First-principles data

1. ilmenite NaNbO₃, +2% [112̄0] uniaxial strain: PET-OMat-S (machine-learned potential) volume 13.6 Å³/atom; vs experiment: unstrained NaNbO3 (R-3): volume 12.83 Å³/atom (diffraction)
2. tetragonal BaO₃Ti, -1.5% (100) biaxial strain: HSEsol calculated smallest direct gap 3.449 eV; vs experiment: unstrained BaO3Ti (tetragonal, P4mm): smallest direct gap 3.13 eV (single crystal, 298 K, from k^2 extrapolation, optical absorption edge)
3. CdCo3O4 (space group P3m1): PET-OMat-S (machine-learned potential) lowest optical phonon at the zone centre (negative if imaginary) 41.31 cm⁻¹
4. SiP2O7 (space group P63/m), +2% biaxial strain in the (0001) plane, other dimensions held: PBEsol mean electron effective mass 0.54 m_e
5. Fe₃Ni₃Si₂ (space group Pmmm), -2% (100) biaxial strain: MACE-MPA-0 (machine-learned potential) volume 11.1 Å³/atom
6. RuCoNiSi6 (space group P3m1): PET-OMat-S (machine-learned potential) elastic constant C44 47.49 GPa
7. Al₅As₇In₂ (space group I4̄m2): PET-MAD-S 1.6 (machine-learned potential) (remark: without LO-TO splitting) highest zone-center phonon frequency 384 cm-1
8. alpha-Sn (space group Fd3̄m), under 1.5 GPa: LDA calculated band gap 0.00 eV; vs experiment: Sn (Fd-3m) at ambient pressure: band gap 0 eV (at an unstated temperature)
9. Si₄Ti₂W₃ (space group C2/m): r2SCAN mean distance from the Ti site to its 14 nearest neighbours 2.837 Å
10. Ba₂CaO₆W (space group I4/m), -1.2% (110) biaxial strain: PBEsol volume 14.4 Å³/atom; vs experiment: unstrained Ba2CaO6W (I4/m): volume 14.81 Å³/atom (diffraction)
11. rhombohedral Bi₂Se₃: GFN1-xTB (tight binding) volume 25.7 Å³/atom; vs experiment: volume 28.38 Å³/atom (diffraction)
12. In₄SSe₃ (space group R3m), -2.4% (0001) biaxial strain: SevenNet-l3i5+D3(BJ) (machine-learned potential) volume 28.0 Å³/atom
13. Na (space group Im3̄m): PBEsol elastic constant C44 6.32 GPa, Poisson's ratio (Hill average) 0.340; vs experiment: C44 4.2 GPa (cubic, single crystal, 298 K, adiabatic), Poisson's ratio 0.34
14. SrCaHf2O6 (space group Fm-3m): SCAN (remark: doubtful) hole mass (harmonic mean over directions) 1.252 m_e
15. KNa₂S₃ (space group Amm2): HSE06@PBE calculated band gap 2.18 eV
16. NbPS (space group Immm): PBE density of states within about 0.2 eV of the Fermi level 0.599 states/eV per atom
17. AlAs₂B₃Bi₂ (space group Cm): PBE formation energy 0.44 eV/atom
18. PdPtSi₂ (space group Pmn2₁), -2% [100] uniaxial strain: LDA density of states within about 0.2 eV of the Fermi level 0.233 states/eV per atom, energy relative to the unstrained cell 2.476 meV/atom, uniaxial stress, positive in tension -2.711 GPa
19. perovskite CdCsF₃: r2SCAN calculated smallest direct gap 5.260 eV
20. Mn2RuPtAs2 (space group Pmn21): r2SCAN net magnetic moment 1.16 μB/atom
21. HfSe₄Zr (space group P3̄m1): PBE+D3(BJ) formation energy -1.34 eV/atom
22. NbO₆Pb₂Sn (space group P4/mmm): MS2 density of states within about 0.2 eV of the Fermi level 0.311 states/eV per atom
23. GaN, under +3% shear between [11̄00] and [0001]: PBEsol (remark: without LO-TO splitting) highest zone-center phonon frequency 677 cm-1; vs experiment: unstrained GaN (P63mc): highest zone-centre phonon 692 cm⁻¹ (300 K, inelastic x-ray scattering)
24. CoNi3Si8 (space group Cmmm), +1% biaxial strain in the (001) plane: PBE longest distance from Co to its first shell of neighbours 2.327 Å, strain normal to the (001) plane -0.681 %
25. MnPSe₃ (space group R3̄), under +3% shear between [112̄0] and [11̄00]: LDA (remark: doubtful: the k-points may have missed a band edge, or a crossing of bands) calculated band gap 0.74 eV; vs experiment: unstrained MnPSe3 (R-3): band gap 2.29 eV (295 K, optical transmission)
26. Cu₂InO₄Sc (space group P3̄m1), +3% (0001) biaxial strain: r2SCAN strain normal to the (0001) plane -1.718 %
27. GaO₄V (space group P4̄2₁m): PBE (remark: doubtful) hole mass (harmonic mean over directions) 3.245 m_e
28. GeNiRuSi (space group P2₁): PBE calculated band gap 0.00 eV
29. LiNbO3-type MnO₃Sn, +2% (0001) biaxial strain, out-of-plane dimension fixed: PBEsol (remark: doubtful: differences from other cells or methods may come from unequal k-meshes, smearings or other settings) largest spin moment on one atom 3.954 μB
30. HfTi3O8 (space group Cmmm), -1.5% uniaxial strain along [010]: PBEsol longest distance from Ti to its first shell of neighbours 1.979 Å
31. MgGeSb2 (space group Pna21): r2SCAN calculated smallest direct gap 0.774 eV
32. Ag₂AlSn (space group P6̄m2): PBE (remark: doubtful) density of states within about 0.2 eV of the Fermi level 0.298 states/eV per atom